[DFT (r2SCAN)] Fe3Pd (space group P4/nmm, no. 129) (remark: the magnetic order is undecided): net moment = 0.00 μB/atom
[DFT (r2SCAN)] LaVO3 (space group Pnma): volume = 12.1 Å³/atom; vs lab value: volume = 12.08 Å³/atom (diffraction)
[hybrid DFT (HSE06)] Ni2FeSbO6 (space group R3, no. 146): largest atomic moment = 3.96 μB, magnetisation = 0.11 T, lead of parallel spins over the best other order = -57 meV per magnetic atom
[the study of doping limits (r2SCAN, against HSE06's band edges)] ScWN3 (space group R3c): n-type doping limit below the conduction-band bottom = 0.13 eV, p-type doping limit above the valence-band top = 1.59 eV, higher doping limit = 1.59 eV